Computed values

MgZnO<sub>2</sub> in P4/mmm, +1% uniaxial strain along [110] / PET-OMAD-S (machine-learned potential) / atomic volume: 10 A^3/atom
SrPtCuZn in R3m / HISS+SOC / atomic volume: 22 A^3/atom
In<sub>3</sub>AlAs<sub>3</sub>Sb in R3m / AM05 / atomic volume: 29 A^3/atom
BeCd<sub>4</sub>Se<sub>5</sub> in I-4, at 2 GPa / r2SCAN / atomic volume: 25 A^3/atom
Cd<sub>4</sub>STe<sub>3</sub> in Pmn2<sub>1</sub> / SevenNet-l3i5 (machine-learned potential) / atomic volume: 34 A^3/atom
MgHfO<sub>3</sub> (magnesium hafnate) in R3c / N12 / atomic volume: 11 A^3/atom
Ta3Ga in P4/mmm / HISS / atomic volume: 17 A^3/atom
Ga5As3Sb2 in Imm2 / PBEsol / atomic volume: 25 A^3/atom
alpha-copper indium diselenide, +2.4% biaxial strain in the (110) plane / LDA / atomic volume: 24 A^3/atom [measured: unstrained CuInSe2 (I-42d): volume 24.24 Å³/atom (diffraction)]
YBiCu2O4 in P-6m2, 2/2 superlattice / PBEsol / atomic volume: 16 A^3/atom
cubic MnZrF6 in Fm-3m, +1% biaxial strain in the (001) plane / PET-OMat-S (machine-learned potential) / atomic volume: 18 A^3/atom
AgZn<sub>2</sub>Ga in R3m / r2SCAN / atomic volume: 16 A^3/atom
Zn4S3Se in I4/mmm / r2SCAN / atomic volume: 17 A^3/atom
ScMo2B6 in P6/mmm / r2SCAN-L / atomic volume: 9 A^3/atom
Cd<sub>4</sub>SSe<sub>3</sub> in R3m, -1% biaxial strain in the (0001) plane / r2SCAN / atomic volume: 28 A^3/atom
Sr<sub>2</sub>Hf<sub>3</sub>S<sub>8</sub> in C2/m, at 4 GPa / PBEsol / atomic volume: 23 A^3/atom